Simulation summary

compound & space group & system & observed & method & remark & result \\
\hline
C15 LaPt$_{2}$ & - & - & volume = 19.43 Å³/atom (diffraction) & MACE-MPA-0 (a learned potential that was trained on PBE), at its own relaxed structure and not DFT's & - & average volume per atom 20 A^3/atom \\
Gd$_{5}$Si$_{3}$ & P6$_{3}$/mcm & - & a = 8.507 Å (Mn5Si3 type) & r²SCAN+D4 & - & unit-cell edge length a 8.591 Å; c-axis length 6.335 Å \\
BiMn$_{2}$O$_{5}$ & Pbam & - & bulk modulus = 138 GPa (synchrotron powder XRD in diamond anvil cell) & RPBE & - & K$_{0}$ 110 GPa \\
melilite-type dicalcium magnesium disilicate & - & - & static permittivity = 8 (along c, 295 K, capacitance) & r²SCANh & - & static ε$_{r}$ 10 \\
fluorite-type LaH2 & Fm-3m & - & - & HSE06+D3 & - & magnetic moment 0.0 μB/atom \\
Pt2Al3 & P-3m1 & - & - & r²SCAN & - & average volume per atom 16 A^3/atom \\
hcp Tm & P63/mmc & - & shear modulus = 30.4 GPa, Young's modulus = 74 GPa (CRC handbook value), Poisson's ratio = 0.217 (hcp), C11 = 92.5 GPa (ultrasonic velocities at room temperature), C12 = 33.5 GPa (ultrasonic velocities at room temperature) & LAK & - & aggregate shear modulus 34.4 GPa; effective isotropic Young modulus Y 83.4 GPa; aggregate Poisson's ratio 0.212; C11 95.3 GPa; C12 34.0 GPa; C13 16.4 GPa \\
trippkeite copper(II) metaarsenite & - & - & - & r²SCAN0 & - & spin moment at the Cu site 0.79 μB \\
HoPO4 & I41/amd & - & Young's modulus = 170 GPa (polycrystal, 98% dense), Poisson's ratio = 0.299 (polycrystal, 98% dense) & r²SCAN+D3 & - & aggregate shear modulus 71.4 GPa; effective isotropic Young modulus Y 187 GPa; aggregate Poisson's ratio 0.310; C11 311 GPa; C12 33.5 GPa; C13 106 GPa \\
K$_{2}$PdSe$_{10}$ & Pbam & - & - & rev-vdW-DF2 & - & average volume per atom 29 A^3/atom \\
K$_{2}$EuGeSe$_{5}$ & P2$_{1}$/c & - & - & rev-vdW-DF2 & in its own antiferromagnetic order & magnetic moment 0.0 μB/atom \\
rhombohedral titanium trifluoride & - & - & volume = 14.53 Å³/atom (diffraction) & GGA-PBEsol & - & average volume per atom 15 A^3/atom \\
Ba2NiWO6 & Fm-3m & - & - & HSEsol & - & ΔE$_{f}$ -2.6 eV/atom \\
indium fluoride (InF$_{3}$) & R-3c & - & volume = 15.19 Å³/atom (diffraction) & optB86b-vdW & - & average volume per atom 14 A^3/atom \\
corundum (alumina) & - & r2SCAN-D4 optimized structure & electronic permittivity = 3.1 (single crystal, 300 K) & r²SCAN & - & electronic dielectric constant 3.05 \\
tin niobate (SnNb$_{2}$O$_{6}$) & C2/c & based on the r2SCAN crystal structure & optical gap = 2.33 eV (roughly, with about 2.45 eV in most powders from a flux, at an unstated temperature, by diffuse reflectance) & HSE06 with spin-orbit coupling & - & calculated energy gap 2.5 eV \\
perovskite rubidium cobalt fluoride & - & - & - & PBEsol, harmonic, on the crystal relaxed again in that & - & maximum Gamma-point phonon wavenumber with the LO-TO correction 449 1/cm \\
In$_{2}$BP$_{3}$O$_{12}$ & P6$_{3}$/m & - & a = 8.17, c = 7.737 Å (293 K, diffraction) & BLYP & - & unit-cell edge length a 8.409 Å; c-axis length 7.970 Å \\
tetragonal zircon BiVO4 & I41/amd & - & BiVO4 (C2/c): bulk modulus = 150 GPa & r²SCAN+D4 & - & K$_{0}$ 128 GPa \\
half-Heusler yttrium platinum antimonide & - & - & - & vdW-DF3-opt2 & - & ΔE$_{f}$ -1.2 eV/atom \\
FeSi-type cobalt monosilicide & - & - & - & r²SCAN+D3 & - & average volume per atom 10 A^3/atom \\
wolframite nickel tungstate & - & - & - & r²SCAN+D4 & in its own antiferromagnetic order & magnetic moment 0.0 μB/atom \\
YCd4O(BO3)3 & Cm & - & volume = 11.94 Å³/atom (293 K, diffraction) & optB86b-vdW & - & average volume per atom 12 A^3/atom \\
Li$_{2}$PbGeS$_{4}$ & I-42m & - & - & r²SCAN & - & average volume per atom 21 A^3/atom \\